formula  space group  case  method  result  measured
K2InGaSn4  Cc  temperature: 300  r²SCAN  r2SCAN Boltzmann-transport lattice thermal conductivity κl along the best-conducting direction at 300 K 1.33 W/(m·K); lattice contribution to the thermal conductivity at 300 K (directional average, single isotope per element, r2SCAN + BTE) 1.21 W/(m·K); four-phonon contribution to the total scattering rate of heat-carrying phonons at 300 K (BTE, r2SCAN) 10.0 %; mean free path above which phonons carry half of the heat at 300 K (Boltzmann transport, r²SCAN) 60.4 nm; κL along a at 300 K (BTE, r2SCAN) 1.33 W/(m·K); lattice thermal conductivity along the b axis at 300 K (BTE, r2SCAN) 1.18 W/(m·K)  -
La3YSb4Te4  Cm  -  r²SCAN+rVV10  density ρ 6.84 g cm⁻³; energy relative to competing phases 10 meV atom⁻¹; E_coh 4.63 eV/atom; DOS(EF) 0.08 per eV per atom  -
TlBaCuO2  Pnma  -  r²SCAN+U  heat of formation -1.54 eV/atom  -
Mn2SbTe  P-6m2  double counting: fixed, bands: r2scan, kelvin: 600, wavelength: 5000  r²SCAN+DMFT at 600 K with no U on the anions and a fixed double counting, paramagnetic, from the conductivity under 0.5 eV  ħω_p (DMFT, σ(ω) integrated from 0 to 0.5 eV) 3.28 eV  -
Na3HTe  Pnma  -  r²SCAN  heat of formation -0.73 eV/atom  -
Mo2ZnGa7  R-3m  -  r²SCAN  heat of formation -0.05 eV/atom  -
CuSiB6  P21/c  ISPIN = 1  HSE  computed minimum direct band gap 1.92 eV; density ρ 3.67 g cm⁻³  -
TiSn2SiO6  R3m  -  HSE  high-frequency dielectric constant ε∞ 6.17; lowest zone-centre optical mode frequency -12 cm^-1; max. Gamma-point phonon frequency (incl. LO/TO splitting) 826 cm^-1  -
Li5Ag2CuMg4Ge4Te16  P-4  -  r²SCAN with the gap of HSE06, with independent particles  film k at 248 nm 1.57; film RI at 248 nm 2.78  -
GaAl4As5  R3m  -  r²SCAN  density ρ 4.01 g cm⁻³; energy relative to competing phases 4 meV atom⁻¹; E_coh 3.74 eV/atom  -
SnAs2Te4  R-3m  -  HSE  computed minimum direct band gap 0.50 eV  -
Sc2TiNbCN3  P63mc  -  GGA-PBEsol  volume per atom 10.6 A^3/atom  -
MgSnN2  I-42d  -  HSE  computed minimum direct band gap 2.21 eV; computed electronic band gap Eg with SOC included 2.20 eV  MgSnN2 (alloy, Fm-3m): band gap = 2.3 eV
germanium(IV) sulfide (GeS2)  I-42d  -  G0W0@r²SCAN (with r²SCAN's spin-orbit coupling added)  computed Eg^dir (G0W0+SOC) 4.26 eV; computed ΔEg (direct minus fundamental, SOC-corrected G0W0) 0.04 eV  -
ScW4C5  P63/mmc  -  r²SCAN  volume per atom 10.6 A^3/atom  -
Y6TaO12  R-3  -  r²SCAN, with independent particles  film k at 365 nm 0.01; film RI at 365 nm 2.00  -
LiPdAs  P63/mmc  -  r²SCAN  density ρ 6.88 g cm⁻³; energy relative to competing phases 57 meV atom⁻¹; E_coh 3.41 eV/atom; DOS(EF) 0.37 per eV per atom  -
Gd2Ta2O5N2  I4122  -  r²SCAN  bulk modulus 188 GPa  -
yttrium(III) sulfide (Y2S3)  Pbcn  -  TASK  excess of the minimum direct energy gap over Eg (DFT, TASK functional) 0.09 eV  -
Ca3LaIr  P4/mmm  wavelength: 633, thickness: 10  PBEsol, from the optical spectrum  intraband plasma energy ħω_p 2.88 eV  -
Pb3Se2S  P-3m1  -  r²SCAN+rVV10  volume per atom 28.0 A^3/atom  -
silicon dioxide (SiO2)  P21  -  HSE  computed energy band gap 7.54 eV  SiO2 (phase not stated): band gap = 9.0 eV (indirect)
SrMg3Ga2  P6/mmm  -  r²SCAN, from the optical spectrum  intraband plasma energy ħω_p 5.39 eV  -
K5(O2)Br3  P4/mbm  -  r²SCAN+rVV10  volume per atom 29.0 A^3/atom  -
Ba6CoIn2Ta3O18  R-3m  -  HSE  computed minimum direct band gap 4.78 eV; computed electronic band gap Eg with SOC included 4.78 eV  -
ThCu5Sn  Pnma  -  r²SCAN+rVV10  shear modulus μ 53 GPa; modulus of elasticity 141 GPa  -
Mg2TiTaWN5  P63mc  -  r²SCAN  bulk modulus 259 GPa  -
CdZnSbAs  Pca21  (100) surface  r²SCAN  E_vac − E_VBM 4.78 eV  -
Hf2Zr2C3Cl2  P-3m1  -  r²SCAN+D4  heat of formation -1.45 eV/atom  -
Zr5Pt2Pb  Cmcm  -  r²SCAN  density ρ 10.32 g cm⁻³; E_coh 5.99 eV/atom; DOS(EF) 0.752 per eV per atom  -
BeSiSb2  I-42d  (100) facet  r²SCAN+rVV10  E_vac − E_VBM 5.17 eV  -
NiZn2  Pnma  -  r²SCAN  volume per atom 12.3 A^3/atom  -